DFT results

In the lab, Ge3N4 (phase not stated) shows a formation enthalpy of -65.3 kJ/mol, or -0.0967 eV/atom (298 K). Within PET-OMAD-S (machine-learned potential), germanium(IV) nitride (P31c, no. 159) is found to have a formation energy of -0.20 eV per atom.
beta-lithium aluminide (+2% uniaxial strain along [001]) was studied in PBE+D3(BJ), where its density of states within about 0.2 eV of the Fermi level equals 0.155 states/eV per atom, its mean Fermi velocity equals 5.901 10⁵ m/s, its energy relative to the unstrained cell equals 0.774 meV/atom and its uniaxial stress, positive in tension equals 0.927 GPa.
AgK5Te3 (P-62m, no. 189) was studied in HSE, where its calculated band gap equals 1.95 eV.
Within rVV10, AsB4Ga2N5 (Cm, no. 8) is found to have a formation energy of -0.58 eV per atom.
Experiment gives unstrained Nb2O5 (phase not stated) a band gap of 3.4 eV (approximate). Within HSE06@PBE, Nb2O5 (Pmm2) (+1% biaxial strain in the (010) plane) is found to have a calculated band gap of 3.33 eV.
Within GLLB-SC, CdZnTe2 (P3m1) (+0.8% uniaxial strain along [1-100]) is found to have an electron effective mass of 0.10 electron masses.
Within r²SCAN, fluorite-type cobalt disilicide (+1% uniaxial strain along [111], other dimensions held) is found to have a density of states within about 0.2 eV of the Fermi level of 0.323 states/eV per atom, a mean Fermi velocity of 7.858 10⁵ m/s, an energy relative to the unstrained cell of 1.300 meV/atom and a uniaxial stress, positive in tension of 3.214 GPa.
Within GGA-PBE, AuGaS3 (C2/c, no. 15) (on the lattice of InAuS3) is found to have a calculated band gap of 0.57 eV.
Within GGA-PBEsol, a 2D slab of tungsten telluride (+1.6% uniaxial strain in its plane, at right angles to a shortest lattice vector, other dimensions held) is found to have an energy relative to the unstrained cell of 2.447 meV/atom and a uniaxial stress, positive in tension of 1.479 N/m.
Within GGA-PBE, Ba2O6SbTa (R-3, no. 148) is found to have a volume of 15.8 Å³ per atom.
ordered GeZr0.5Ti0.5O3 (I4mm, no. 107) was studied in WC, where its formation energy equals -2.35 eV per atom.
Within GGA-PBEsol, a 2D slab of ordered HfPtSe1.5S2.5 is found to have an electron effective mass of 0.65 electron masses.
Fe4Pt (R-3m, no. 166) was studied in BLYP, where its density of states within about 0.2 eV of the Fermi level equals 0.737 states/eV per atom, its spin polarisation near the Fermi level equals -57.94 % and its largest spin moment on one atom equals 2.724 μB.
Experimentally, Ca2CoO7Si2 (melilite (averaged tetragonal structure), P-421m) has an ordered moment of 3.1 μB (single crystal, for Co, 2 K, single-crystal neutron diffraction). Co-åkermanite (Ca2CoO7Si2) (spins ferromagnetic) was studied in r²SCAN0, where its largest spin moment on one atom equals 2.740 μB.
Within EAM (force field), Nb (Im-3m) (+1.5% biaxial strain in the (001) plane) is found to have an energy relative to the unstrained cell of 5.174 meV/atom and a mean in-plane stress, positive in tension of 2.889 GPa.
CuIn2SnO6 (P-6m2) (-0.5% biaxial strain in the (0001) plane) was studied in GGA-PBEsol, where its volume equals 12.5 Å³ per atom.